Formula  Symmetry  System  expt.  Method  Computed VBM–CBM gap [eV]
Hg₄MgSeTe₄  I-4  +1.5% uniaxial strain along [110]  -  PBE+D3  0.00
Mn₂GeMoO₇  Cm  -  -  PBEsol+U  1.29
Li₂TaNbO₆  R3  -  -  DFT-r2SCAN  3.83
AgCuPdSn  F-43m  -  -  DFT (LDA)  0.00
2H-ZnSe  -  +3% biaxial strain in the (0001) plane  unstrained ZnSe (wurtzite, P63mc): band gap = 2.8 eV (0 K, direct)  GW (G0W0@PBE)  2.16
Zn₃SeTe₂  P3m1  -  -  DFT (LDA)  0.51
Li₂TaPO₆  P4/m  -  -  DFT-PBEsol  1.83
Zn5S4Se  I-4m2  -  -  DFT (LDA)  2.04
trigonal Mg₃As₂  -  -2% biaxial strain in the (10-10) plane  unstrained Mg3As2 (cubic, Ia-3): band gap = 2.6 eV  GW (G0W0@PBE)  1.18
Ti₂PtSe₂Te₄  P3m1  -  -  LAK  0.00
wurtzite GaAs  P6₃mc  -  GaAs (phase not stated): band gap = 1.42 eV (298 K, direct, high purity)  DFT-PBEsol  0.44
In₄GaAs₅  R3m  on the lattice of In4GaSb5  In0.8Ga0.2As (alloy, zinc blende, F-43m): band gap = 0.56 eV (film, 77 K, photoluminescence)  DFT-HSE06  0.00
Co₂FeCd  Fm-3m  on the lattice of Co2FeAl  -  DFT-r2SCAN  0.00
MoSnS₄  C2/m  -  -  SCAN  0.00
Hf2Ta2NbC5  R-3m  -2% biaxial strain in the (0001) plane  -  DFT-PBE  0.00
LaGa₂N₃  P-3m1  -  -  DFT-r2SCAN  0.28